Simulation summary

Within r2SCAN+rVV10, Cu₂Ge (Pnma) is found to have an average DOS within approximately ±0.4 eV of the Fermi level of 0.293 states/eV per atom.
MgSc2SnO6 (P-3m1) was studied in GW (G₀W₀@HSE06), where its strong optical absorption onset E_onset at 10 μm⁻¹ equals 5.672 eV, its reflectance at 589 nm equals 9.995 %, its refractive index at 589 nm equals 1.925, its k (589 nm) equals 0.000, its refractive index at 193 nm equals 2.214 and its k (193 nm) equals 0.318.
HfZr₃Mo₂Si₄ (Amm2) ((001) biaxial strain, ε = -1%) was studied in PBEsol+DMFT, where its calculated band gap equals 0.00 eV.
Within r2SCAN+D3(BJ), NbW₂Ge₂Si₄ (Fmm2) is found to have a calculated band gap of 0.00 eV.
In2O2ClBr (Pmm2) (on the lattice of Tl2O2ClBr) was studied in GW (G₀W₀@HSE06), where its calculated band gap equals 4.25 eV.
Heusler TaCo₂Al ((001) biaxial strain, ε = +1%) was studied in PET-OMat-S (machine-learned potential), where its E_strained − E_unstrained equals 2.577 meV per atom and its mean in-plane stress (negative in compression) equals 3.237 GPa.
Y2ScInO6 (R-3) was studied in r²SCAN, where its median optical excitation energy equals 8.895 eV.
Within BEEF-vdW, vysotskite (PdS) (P42/m) (-1.2% uniaxial strain along [100]) is found to have an E_strained − E_unstrained of 0.755 meV per atom and a uniaxial tensile stress (negative in compression) of -1.080 GPa.
Cu₂CoTiSe₄ (I4̄2m) was studied in vdW-DF-cx (remark: doubtful: it includes the strain energy of another functional's geometry), where its heat of formation equals -0.33 eV per atom.
Within SOGGA, Ag5PO4F2 (Amm2) (+3% uniaxial strain along [100]) is found to have an E_strained − E_unstrained of 2.077 meV per atom and a uniaxial tensile stress (negative in compression) of 1.553 GPa.
MnAlBSnO₆ (R3) was studied in r²SCAN (remark: doubtful), where its orientationally averaged effective hole mass (harmonic average) equals 3.254 m_e.
ω-Ti was studied in r²SCAN, where its B_0 equals 119 GPa. Experimentally, it has a bulk modulus of 107 GPa (equation of state from high pressure-temperature diffraction).
ZrTi3Co2Si2 (Pm) was studied in LDA (remark: doubtful: it includes the strain energy of another functional's geometry), where its heat of formation equals -0.64 eV per atom.
TaRuPt₄ (F4̄3m) was studied in r²SCAN, where its spin polarization ratio near the Fermi energy equals -29.64 %, its G_H equals 111.2 GPa, its Hill-averaged Young's modulus equals 291.4 GPa, its C11 equals 377.5 GPa, its C12 equals 193.5 GPa and its C44 equals 126.3 GPa.
Within r²SCAN, Hf₂CoNi₃Si₄ (Cm) is found to have an average DOS within approximately ±0.2 eV of the Fermi level of 0.642 states/eV per atom.
Within HSE06, TaPd3Si5 (Imm2) (remark: doubtful: it includes the strain energy of another functional's geometry) is found to have a heat of formation of -0.19 eV per atom.